First-principles data

| compound | space group | case | lab value | theory | result |
|---|---|---|---|---|---|
| 8H-zinc sulfide | P63mc | biaxially strained by +0.5% in the (10-10) plane | unstrained ZnS (8-layer polytype, P63mc): volume = 19.71 Å³/atom (diffraction) | Stillinger-Weber (force field) | volume per atom 19.8 Å³ per atom |
| monoclinic ordered Cd0.5Zn0.5S0.5Se0.5 | Cm | - | - | GGA-PBE | mh* (harmonic average over directions) 0.296 m0 |
| monoclinic ordered Hf0.25Zr0.5Ti0.25O2 | Cm | P = 4 GPa | - | GGA-PBE | electron effective mass m* 0.96 m0 |
| tetragonal Ru2CoSn | P42/mmc | - | - | GGA-PBEsol | crystallographic density Dx 11.08 g/cm^3; mean distance to the closest neighbouring atom 2.608 angstrom; unit cell dimension a 6.109 angstrom; c 6.101 angstrom |